DFT results

| formula | space group | case | theory | remark | result | experiment |
|---|---|---|---|---|---|---|
| LaPtAuZn2 | P4/nmm | - | r2SCAN meta-GGA | doubtful | unit-cell edge length a 4.263 Å; c 10.99 Å | - |
| ZnCoPd6 | P-6m2 | 1 + 1 superlattice | optPBE-vdW | doubtful: it includes the strain energy of another functional's geometry | formation energy per atom -0.08 eV per atom | - |
| Mg2SiAl2 | P2/m | - | GGA-PBEsol | doubtful: the k-mesh, or the interpolation on it, may be too coarse | unit-cell edge length a 4.298 Å; lattice constant b 2.964 Å; c 7.310 Å; lattice parameter β (conventional cell) 106.9 degrees | - |
| WPtRhCo | Ama2 | 1 + 1 superlattice | r2SCAN meta-GGA | - | formation energy per atom -0.17 eV per atom | - |
| Ga4Se4TeS | Imm2 | 1 + 1 superlattice | GGA-PBEsol | - | hole eff. mass (directional harmonic avg.) 0.395 m₀; VRH shear modulus G 15.20 GPa; E_VRH 37.91 GPa; frequency of the highest optical mode at Γ in the computed cell 380.5 cm⁻¹; median energy of optical excitations 4.868 eV; Poisson's ratio (Hill) 0.247 | - |
| HfFeZn4 | F-43m | - | GGA-PBEsol | - | Poisson's ratio (Hill) 0.270; longitudinal acoustic velocity (polycrystalline average) 5.042 km/s; shear sound speed (polycrystalline) 2.832 km/s; Θ_D (elastic) 391.9 K | - |
| ordered Ta1.5Nb1.5Te | R-3 | 2 + 2 superlattice | N12 | - | formation energy per atom -0.17 eV per atom | - |
| tantalum diselenide (TaSe2) | R-3m | - | r2SCAN+D3(BJ) | - | ρ 8.430 g/cm³; mean nearest-neighbour distance 2.591 Å; unit-cell edge length a 3.484 Å; c 38.10 Å; average distance from Se to its 3 nearest neighbors 2.592 Å | TaSe2 (2H, P63/mmc): density 8.669 g/cm³ |
| GdYIn2Al4 | P4/mmm | 1 + 1 superlattice | r2SCAN meta-GGA | doubtful: it includes the strain energy of another functional's geometry | formation energy per atom -0.41 eV per atom | - |
| BaLaCuSe3 | P21/m | - | PET-MAD-S 1.6 (machine-learned potential) | - | formation energy per atom -1.86 eV per atom | - |
| paramontroseite vanadium dioxide | - | - | MACE-MPA-0 (machine-learned potential) | doubtful: it relaxed to a cell whose proportions differ from the given one's by over 8% | cell volume per atom 11.4 Å³ per atom | volume 11.21 Å³/atom (diffraction) |
| AgAuP2O4 | Pm | 1 + 1 superlattice | rev-vdW-DF2 | - | effective mass of electrons 0.77 m₀ | - |